Calculated properties

PBEsol gives wurtzite zinc telluride (P6_3mc, hexagonal) (remark: without LO-TO splitting) a highest zone-center phonon frequency of 184 cm-1. Experimentally, ZnTe (zinc blende, F-43m) has a highest zone-centre phonon of 177 cm⁻¹ (single crystal, 300 K, off-resonance Raman).
PBEsol predicts that RbLaS2 (R-3m, rhombohedral) (remark: without LO-TO splitting) has a highest zone-center phonon frequency of 238 cm-1.
PBEsol gives Nowotny–Juza lithium zinc nitride (at p = 10 GPa) (remark: without LO-TO splitting) a highest zone-center phonon frequency of 530 cm-1.
MACE-MPA-0 (machine-learned potential) gives ordered Hf0.5Ti0.5N (P-6m2, hexagonal) (remark: without LO-TO splitting) a highest zone-center phonon frequency of 597 cm-1.
r²SCAN gives TiMoN2 (P-6m2, hexagonal) (remark: without LO-TO splitting) a highest zone-center phonon frequency of 597 cm-1.
PBEsol gives BeZnS2 (P3m1, trigonal) (uniaxial [0001] strain of +1%) (remark: without LO-TO splitting) a highest zone-center phonon frequency of 556 cm-1.
PBEsol gives TiTaNbC3 (I4mm, tetragonal) (remark: without LO-TO splitting) a highest zone-center phonon frequency of 697 cm-1.
r²SCAN predicts that HfVCSi (P4/mmm, tetragonal) (remark: without LO-TO splitting) has a highest zone-center phonon frequency of 534 cm-1.
LDA predicts that CsI (cesium iodide) (Fm-3m, cubic) (remark: without LO-TO splitting) has a highest zone-center phonon frequency of 72 cm-1. Measurements on CsI (Pm-3m) find a highest zone-centre phonon of 63.7 cm⁻¹ (give or take 1.7).
PBEsol predicts that AgCuAl2 (P-6m2, hexagonal) (remark: without LO-TO splitting) has a highest zone-center phonon frequency of 290 cm-1.
PET-OMat-S (machine-learned potential) gives half-Heusler ZrNiGe (F-43m, cubic) (remark: without LO-TO splitting) a highest zone-center phonon frequency of 245 cm-1.
PBEsol predicts that ordered ZnS0.5Se0.5 (P-4m2, tetragonal) ((001) biaxial strain, ε = +3%) (remark: without LO-TO splitting) has a highest zone-center phonon frequency of 277 cm-1.
PET-OMAD-S (machine-learned potential) predicts that cubic cadmium(II) fluoride (at p = 10 GPa) (remark: without LO-TO splitting) has a highest zone-center phonon frequency of 345 cm-1. In experiments on CdF2 (Fm-3m) at ambient pressure, the highest zone-centre phonon is 315 cm⁻¹ (300 K, Raman scattering).
PET-OMAD-S (machine-learned potential) predicts that TiMoC (I-4m2) (remark: without LO-TO splitting) has a highest zone-center phonon frequency of 742 cm-1.
PBEsol predicts that cubic tantalum monocarbide ((001) biaxial strain, ε = +0.5%) (remark: without LO-TO splitting) has a highest zone-center phonon frequency of 568 cm-1.
r²SCAN gives TlGaSe2 (thallium gallium diselenide) (I4/mcm, tetragonal) (in the TlInSe2 lattice) (remark: without LO-TO splitting) a highest zone-center phonon frequency of 250 cm-1.
PBEsol predicts that α-titanium (P6_3/mmc, hexagonal) (at p = 10 GPa) (remark: without LO-TO splitting) has a highest zone-center phonon frequency of 241 cm-1.
PBEsol gives zinc-blende InP (F-43m) (at 1.5 GPa) (remark: without LO-TO splitting) a highest zone-center phonon frequency of 304 cm-1. As measured, InP (zinc blende (B3), F-43m) at ambient pressure has a highest zone-centre phonon of 306.9 cm⁻¹ (confocal micro-Raman).
PET-OMat-S (machine-learned potential) gives PdRuGe (F-43m, cubic) (remark: without LO-TO splitting) a highest zone-center phonon frequency of 243 cm-1.
EAM (force field) gives B2 cobalt aluminide (Pm-3m, cubic) (at p = 6 GPa) (remark: without LO-TO splitting) a highest zone-center phonon frequency of 404 cm-1.
PBEsol predicts that WMoSi4 (Cmmm) (remark: without LO-TO splitting) has a highest zone-center phonon frequency of 443 cm-1.
PBEsol predicts that YBi2O4I (P4/mmm) (remark: without LO-TO splitting) has a highest zone-center phonon frequency of 519 cm-1.
PET-OMAD-S (machine-learned potential) predicts that Ni2In-type magnesium stannide (remark: without LO-TO splitting) has a highest zone-center phonon frequency of 241 cm-1. Measurements on Mg2Sn (antifluorite, Fm-3m) find a highest zone-centre phonon of 221 cm⁻¹ (ceramic, 300 K, Raman spectroscopy).
PBEsol predicts that BaMg2 (P63/mmc) (remark: without LO-TO splitting) has a highest zone-center phonon frequency of 227 cm-1.
PBEsol gives wurtzite magnesium telluride (remark: without LO-TO splitting) a highest zone-center phonon frequency of 262 cm-1.
PET-MAD-S 1.6 (machine-learned potential) predicts that ordered Sc0.5In0.5N (R-3m, rhombohedral) (remark: without LO-TO splitting) has a highest zone-center phonon frequency of 607 cm-1.
PET-OMAD-S (machine-learned potential) gives PdAuGaSb (P3m1) (remark: without LO-TO splitting) a highest zone-center phonon frequency of 199 cm-1.
PBEsol predicts that NaSbF6 (sodium hexafluoroantimonate(V)) (Fm-3m, cubic) (remark: without LO-TO splitting) has a highest zone-center phonon frequency of 649 cm-1.
SevenNet-0 (machine-learned potential) predicts that AgCuAl (F-43m, cubic) (remark: without LO-TO splitting) has a highest zone-center phonon frequency of 226 cm-1.
PBEsol predicts that AgAlO2 (P63/mmc) (remark: without LO-TO splitting) has a highest zone-center phonon frequency of 782 cm-1. Experiment gives AgAlO2 (3-layer polytype, R-3m) a highest zone-centre phonon of 711 cm⁻¹ (powder, Raman).
PBEsol gives AlB2-type VB2 (P6/mmm) (-0.75% uniaxial strain along [11-20]) (remark: without LO-TO splitting) a highest zone-center phonon frequency of 963 cm-1.
PBEsol gives ordered Ca0.25Ba0.75 (Pm-3m, cubic) (remark: without LO-TO splitting) a highest zone-center phonon frequency of 111 cm-1.